Computed values

At the HSE06 level, Pt2SSeTe2 in R3m (remark: doubtful: it includes the strain energy of another functional's geometry) shows an E_form of -0.06 eV/atom.
According to PBEsol+SOC, cubic Zr4Ag3Pd5Sn4 in P-43m has a calculated band-gap energy of 0.00 eV.
At the MACE-MPA-0 (machine-learned potential) level, hexagonal lanthanum oxysulfide in P-3m1 shows a min. optical phonon freq. at Γ (imag. as negative) of 86.29 cm^-1.
According to r2SCAN, tetragonal Mg2Co2Ge in P4/mbm (remark: doubtful) has a min. optical phonon freq. at Γ (imag. as negative) of 94.22 cm^-1.
At the rMS-RPBEl level, trigonal Ge3Sn8C in P3m1 (-3% (0001) biaxial strain) shows a near-Fermi-level density of states (DOS, window half-width ≈ 0.4 eV) of 0.189 states/eV per atom.
According to PET-OMat-S (machine-learned potential), MgAg2SiSSe3 in Cm has a shear modulus (VRH average) of 15.81 GPa, an E_Hill of 42.90 GPa, a ν_VRH of 0.357, a longitudinal wave speed c_L in a polycrystal of 3.976 km/s, a transverse acoustic velocity v_T in polycrystalline form of 1.875 km/s and a Debye temperature Θ_D from the average sound velocity of 215.5 K.
According to rSCAN, cubic YAgCuPb in F-43m has a calculated band-gap energy of 0.00 eV.
According to r2SCAN, Pt4CoNi in P4/nmm has a near-Fermi-level density of states (DOS, window half-width ≈ 0.4 eV) of 0.850 states/eV per atom, a spin polarisation near the Fermi level of -47.62 % and a highest spin moment of any atom of 2.192 Bohr magnetons.
At the PBEsol level, Ba2PrRuO6 in P4/mmm (+1.5% uniaxial strain along [100]) shows a cell parameter along the c axis of 4.169 Å, a volumetric mass density of 6.961 g/cm³, a mean nearest-neighbour distance of 2.202 Å, a shortest Ru–X distance (X in the first shell) of 1.982 Å, a maximum first-shell Ru–neighbour separation r_max of 2.084 Å and a mean lateral strain ε_lat of -0.447 %.
At the HSE06+D3 level, C6H6Cl2N2O in P-1 (remark: doubtful) shows an electron band mass of 3.76 mₑ.
At the HSE06 level, monoclinic Cr2TiNbN4 in P2/m (moments aligned ↑↑↓) shows a calculated band-gap energy of 0.00 eV.
At the PBEsol level, hexagonal BaAl2Ga2O7 in P6_3/m (P = 4.5 GPa) shows an electron band mass of 0.37 mₑ.
At the PET-OMat-S (machine-learned potential) level, MoSbF6 in P-3 (remark: not the ground state) shows a shear modulus (VRH average) of 14.89 GPa, an E_Hill of 32.08 GPa, a highest Gamma-point phonon wavenumber of the calculated cell of 583.3 cm^-1, a relative energy E_rel (reference: R-3 ordering) of -1.923 meV per atom, a ν_VRH of 0.077 and a longitudinal wave speed c_L in a polycrystal of 2.934 km/s.
According to PET-MAD-S 1.6 (machine-learned potential), tetragonal K2CdGeSe4 in I-4 has an elastic tensor component C11 of 54.87 GPa, an elastic tensor component C12 of 18.99 GPa, an elastic tensor component C13 of 17.69 GPa, an elastic tensor component C33 of 21.15 GPa and an elastic tensor component C44 of 9.72 GPa.
According to vdW-DF-C09, alpha-PbO2-type SnO2 in Pbcn (+1.2% uniaxial strain along [001]) has a calculated band-gap energy of 1.05 eV. In experiments on SnO2 (Pbcn), the band gap is 3.74 eV (film, optical transmission).
At the PET-OMat-S (machine-learned potential) level, In2Ni3As in R-3m shows an E_form of -0.11 eV/atom.